How well do first-principles methods describe EuNi2Ge2 (I4/mmm)?

### Lattice constant c
| source | value | notes |
|---|---|---|
| PBE | 10.06 Å | calculated |
| experiment | 10.15 Å | ThCr2Si2-type tetragonal, 300 K, quoted from earlier experiment |

### Lattice constant a
| source | value | notes |
|---|---|---|
| PBE | 4.135 Å | calculated |
| experiment | 4.144 Å | ThCr2Si2-type tetragonal, 300 K, quoted from earlier experiment |
| experiment | 4.14 Å | CeGa2Al2 (BaAl4) type, X-ray diffraction |
| experiment | 4.133 Å | CeAl2Ga2 type |